trigonal Mo4Cr4CN7 [P3m1, #156], +2% biaxial strain in the (0001) plane by PBE (remark: doubtful) -> calculated band gap 0.0 eV
trigonal W2Mo2S3Se5 [P3m1, #156], at 6 GPa by HSE06@PBE -> calculated band gap 0.8 eV
α-GeSe [Pnma] by LDA -> hole mass (harmonic mean over directions) 1.323 m_e
tungsten disulfide, two-dimensional structure, +4.5% uniaxial strain along a shortest lattice vector, other dimensions held by PBE -> ionization potential 5.6 eV
orthorhombic niobium pentoxide [Cmmm, #65], +1.2% uniaxial strain along [100] by PBE -> volume 14 Å³/atom [experiment: unstrained Nb2O5 (C2/c): volume = 11.91 Å³/atom (diffraction)]
orthorhombic Ru4CoNiAl6 [Cmmm, #65] by r2SCAN (remark: doubtful) -> density of states within about 0.4 eV of the Fermi level 0.420 states/eV per atom, spin polarisation near the Fermi level -19.43 %
CuPt-type GaAs0.5Sb0.5, -2.25% biaxial strain in the (0001) plane by LDA -> volume 24 Å³/atom
ScNi6AsP3 [P-6m2], -1.2% uniaxial strain along [0001] by PBE -> volume 13 Å³/atom